pyrite-type AuSb2 by PBE → average volume per atom 26.0 Å^3/atom [expt.: volume = 24.60 Å³/atom (diffraction)]
hexagonal SnSSe (P63mc, no. 186), +1.6% (0001) biaxial strain, out-of-plane dimension fixed by PBE+D3(BJ) (remark: without LO-TO splitting) → highest Γ-point phonon frequency 305 cm^-1
NaCuO (F-43m) by SevenNet-0 (machine-learned potential) → E_f -0.50 eV atom⁻¹
magnetite (Fe3O4) (Fd-3m), +0.8% biaxial strain in the (001) plane by PBEsol → max. atomic spin moment ms 3.358 μB, elastic strain energy 0.873 meV atom⁻¹, average in-plane stress (tensile positive) 1.671 GPa [expt.: unstrained Fe3O4 (Fd-3m): ordered moment = 3.82 μB (for Fe, A site, polarized neutron diffraction)]
trigonal PbMgSSe (P3m1, no. 156), in the unit cell of MgCdSSe by PBEsol → lowest optical-branch frequency at the BZ center (negative for an imaginary mode) -30.13 cm^-1
rhombohedral ordered CoGe0.25Si0.75 (R3, no. 146), strained +2.4% in shear between [0001] and [11-20] by PBEsol → mean distance to the closest neighbouring atom 2.303 angstrom, d_min(Co–first shell) 2.288 angstrom, first-shell Co bond distance (max.) 2.794 angstrom
rhombohedral PbGeSTe (R3m, no. 160) by PBEsol → hole effective mass (harmonic mean over directions) 0.119 m_e
orthorhombic ordered Hf0.25Zr0.25Ti0.5O2 (C222, no. 21) by PBEsol → electron effective mass m* 0.74 m_e
orthorhombic BeS2 (Cccm, no. 66), (001) in-plane biaxial strain of +1.5% by PBEsol → average volume per atom 21.0 Å^3/atom
hexagonal NbSiC2 (P63mc, no. 186) by PBEsol → density of states within about 0.2 eV of the Fermi energy 0.403 states/eV per atom, G_Hill 81.95 GPa, modulus of elasticity (Hill average) 216.4 GPa, single-crystal elastic constant C11 367.7 GPa, single-crystal elastic constant C12 114.2 GPa, single-crystal elastic constant C13 112.2 GPa
trigonal MgCd2S3 (P3m1, no. 156) by HSE06@PBE → theoretical smallest direct gap 2.545 eV
hexagonal Ta6BSi2 (P-62m, no. 189) by rSCAN → density of states within about 0.2 eV of the Fermi energy 0.937 states/eV per atom
monoclinic ZnCo2O3 (C2/m, no. 12), magnetic ordering: ferromagnetic by PBE → E_f -0.80 eV atom⁻¹
tetragonal SiSe2 (I-42d, no. 122) by PBE → single-crystal elastic constant C33 35.48 GPa, single-crystal elastic constant C44 22.05 GPa, Poisson's ratio (Voigt–Reuss–Hill average) 0.203, polycrystalline longitudinal sound velocity 3.203 km s⁻¹, transverse wave speed cT in a polycrystalline solid 1.956 km s⁻¹, Debye temperature derived from elastic moduli 213.1 K
In2PAs (Pmn21) by r2SCAN → a-axis lattice constant 4.248 angstrom, unit cell dimension b 8.502 angstrom, cell parameter along the c axis 5.996 angstrom, theoretical density 5.146 g/cm^3, mean distance to the closest neighbouring atom 2.578 angstrom
tetragonal NiPdZr2 (P4/mmm, no. 123) by PBEsol → bulk elastic modulus 152 GPa
hexagonal CrTa2N3 (P-6m2, no. 187), pressurized to 4 GPa by WC → density of states within about 0.2 eV of the Fermi energy 0.450 states/eV per atom
Fe6TeSe5 (R3) by RPBE → theoretical smallest direct gap 0.238 eV
trigonal Ge4SnC3 (P3m1, no. 156) by LDA → density of states within about 0.2 eV of the Fermi energy 0.165 states/eV per atom
B20 MnSi by r2SCAN → density of states within about 0.2 eV of the Fermi energy 0.366 states/eV per atom, spin polarization near the Fermi level -10.76 %, max. atomic spin moment ms 2.172 μB [expt.: ordered moment = 0.4 μB (cubic B20, for Mn, helimagnetic ordered state)]
trigonal Hg3Cd3S5Se (P3m1, no. 156) by r2SCAN → theoretical density 6.185 g/cm^3, mean distance to the closest neighbouring atom 2.564 angstrom, a-axis lattice constant 4.208 angstrom, cell parameter along the c axis 20.63 angstrom, average distance from the Hg site to its 4 nearest neighbors 2.598 angstrom
ScPb2SbO6 (P4/mmm), P4/mmm order with 67% unlike pairs by r²SCANh (remark: doubtful: it includes the strain energy of another functional's geometry) → total energy with respect to the Fm-3m-ordered phase 45.19 meV atom⁻¹
cubic RbBr (Pm-3m, no. 221), strained +2.25% in shear between [001] and [110] by LDA → static k value 6.8 [expt.: unstrained RbBr (phase not stated): static permittivity = 4.9 (single crystal, 293 K, at 1 kHz)]
rhombohedral Gd2SeP (R-3m, no. 166) by PBEsol → mean Fermi speed 4.203 10⁵ m/s, max. atomic spin moment ms 6.766 μB